When Nb₂O₅ (C2/m) is calculated with MACE-MPA-0 (machine-learned potential), the cell volume per atom is 19 Å3/atom. In the lab, Nb2O5 (C2/c) shows a volume of 11.91 Å³/atom (diffraction). We ran DFT-PBEsol on hcp Er and found that its cell volume per atom is 31 Å3/atom. In experiments on Er (P63/mmc), the volume is 30.50 Å³/atom (43 K, diffraction). We ran rVV10 on Sc2O2ClBr (Pmm2) and found that its cell volume per atom is 20 Å3/atom. We ran PET-OMat-S (machine-learned potential) on BaNi₂Ge (P6₃/mmc) and found that its cell volume per atom is 21 Å3/atom. When AlBPSb (P3m1) is calculated with DFT-r2SCAN, the cell volume per atom is 20 Å3/atom. When Pd5Sn (R32) is calculated with DFT-r2SCAN, the cell volume per atom is 16 Å3/atom. When SnZnGe2O6 (C2/c) is calculated with MACE-MPA-0 (machine-learned potential), the cell volume per atom is 15 Å3/atom. We ran DFT-r2SCAN on GeSb₃ (R-3m) and found that its cell volume per atom is 29 Å3/atom.